Simulation summary

Task: estimate the rSCAN result for Na2GeS3 (Cmc2_1, #36) (lattice fixed to that of Ag2GeS3) (remark: doubtful).
Answer: average electron effective mass 0.47 m_0

Q: What does DFT-LDA give for RuCo2Cu (Cm, #8)?
A: The calculated E_gap is 0.00 eV.

Task: estimate the GGA-PBEsol result for YSc2N3 (P-3m1, #164) (uniaxial strain ∥ [0001]: -2%).
Answer: strain energy 5.482 meV/atom and applied uniaxial stress (σ > 0 for tension) -7.189 GPa

Task: estimate the GGA-PBE result for Li7TaO6 (R3, #146) (uniaxial strain ∥ [1-100]: -0.75%).
Answer: directionally averaged hole effective mass (harmonic mean) 1.162 m_0

Q: What does GGA-PBE give for LiSbTe2 (R3m)?
A: The crystallographic density Dx is 4.318 g/cm³, the average nearest-neighbor distance is 2.822 Å, the lattice constant a is 5.093 Å, the lattice parameter c is 19.72 Å and the average distance from the Li site to its 4 nearest neighbors is 2.941 Å.

Q: What does GW (G0W0 from PBE) give for anatase-type SnO2?
A: The calculated direct band gap is 3.670 eV.
As measured, SnO2 (rutile, P42/mnm) has a band gap of 3.5 eV.

Q: What does PBE+U give for Rb2CuNi3F12 (R-3m, #166)?
A: The volume per atom is 14.9 A^3/atom.

Task: estimate the non-SCC DFTB+LJ (tight binding) result for a sheet of MoS2 (uniaxially strained by -0.5% along a shortest lattice vector).
Answer: calculated direct band gap 1.650 eV

Task: estimate the GGA-PBEsol result for NaLi5P2 (P3m1) (+1% biaxial strain in the (0001) plane).
Answer: lattice strain perpendicular to the (0001) planes -0.457 %

Task: estimate the PET-MAD-S 1.6 (machine-learned potential) result for Zr2Ta (P3m1, #156).
Answer: bulk modulus B 105 GPa

Task: estimate the GGA-PBEsol result for LuCu5 (F-43m, #216).
Answer: lattice constant a 6.892 Å, crystallographic density Dx 9.998 g/cm³, average nearest-neighbor distance 2.566 Å, minimum distance from Cu to its nearest neighbors 2.420 Å and longest Cu bond length in the first coordination shell 2.984 Å
When it is measured, a = 6.97 Å (powder).

Task: estimate the GGA-PBE result for SnHfO4 (Cmmm, #65).
Answer: ε(0) 17.9